Calculations on InGa2N3 [I-4m2, #119] (+1% biaxial strain in the (001) plane) with DFT-PBEsol yield a lattice parameter a of 3.315 Å, a cell parameter along the c axis of 13.91 Å, a density of 6.436 g/cm3, an average nearest-neighbor distance ⟨d_NN⟩ of 1.996 Å, a shortest N nearest-neighbour distance of 1.967 Å and a longest N–neighbour distance in the first coordination sphere of 2.137 Å. With PET-OMat-S (machine-learned potential), we obtain for NbCrN [P4/nmm, #129] (-1.2% biaxial strain in the (001) plane) a volume per atom of 11 Å^3/atom. In the lab, unstrained NbCrN (P4/nmm) shows a volume of 11.36 Å³/atom (diffraction). Calculations on Co4NiSi10 [R-3m, #166] (+3% shear strain between [1-100] and [0001]) with DFT (LDA) yield a density of electronic states g(E) within roughly 0.4 eV on either side of the Fermi level of 0.300 states/eV per atom. Calculations on C15 NbCo2 [Fd-3m, #227] with LDA (VWN) (remark: doubtful) yield a magnetic moment of 0.0 Bohr magnetons per atom. Calculations on α-nickel(II) sulfide (+1.2% biaxial strain in the (0001) plane) with DFT (LDA) yield a density of electronic states g(E) within roughly 0.2 eV on either side of the Fermi level of 0.620 states/eV per atom, a Fermi velocity averaged over the Fermi surface of 3.692 10⁵ m/s, an energy relative to the unstrained structure of 2.905 meV atom⁻¹ and a mean in-plane normal stress in the tension-positive convention of 3.033 GPa. With PBE+U, we obtain for Ba2TiMnO6 [Fm-3m, #225] (remark: not the ground state; doubtful) an electron band mass of 0.39 m₀. With DFT (LDA), we obtain for GeSb2S4 [R3m, #160] (-0.5% uniaxial strain along [0001]) a volume per atom of 22 Å^3/atom. With PET-OMAD-S (machine-learned potential), we obtain for Zr2Ag [Cmcm] an enthalpy of formation of 0.0 eV/atom. With r²SCAN+rVV10, we obtain for PbSi4C3Ge2 [P3m1] a density of electronic states g(E) within roughly 0.2 eV on either side of the Fermi level of 0.152 states/eV per atom. Calculations on InGa3B4O12 [R32, #155] (-2.4% biaxial strain in the (0001) plane, other dimensions held) with DFT-PBE yield a calculated direct band gap of 3.009 eV. With DFT-PBE, we obtain for Ni4As3Bi [Pmm2, #25] (-1.5% uniaxial strain along [100], other dimensions held) an average nearest-neighbor distance ⟨d_NN⟩ of 2.449 Å, a shortest As nearest-neighbour distance of 2.391 Å and a longest As–neighbour distance in the first coordination sphere of 2.745 Å. Calculations on sodium bismuth titanate [R3, #146] (-0.8% uniaxial strain along [0001]) with PET-MAD-S 1.6 (machine-learned potential) yield a volume per atom of 12 Å^3/atom. Calculations on Ta2WN3 [P3] with DFT-PBEsol yield a density of electronic states g(E) within roughly 0.4 eV on either side of the Fermi level of 0.384 states/eV per atom. Calculations on TiTa6 [R-3, #148] (+1.5% biaxial strain in the (0001) plane) with DFT-PBEsol yield a calculated E_g of 0.0 eV. Calculations on InBNSb [P3m1, #156] (+0.75% biaxial strain in the (11-20) plane) with DFT-PBEsol (remark: doubtful) yield a Fermi velocity averaged over the Fermi surface of 3.817 10⁵ m/s. With mBJ, we obtain for HfSn2SiO8 [Pmmm, #47] an electron band mass of 0.36 m₀.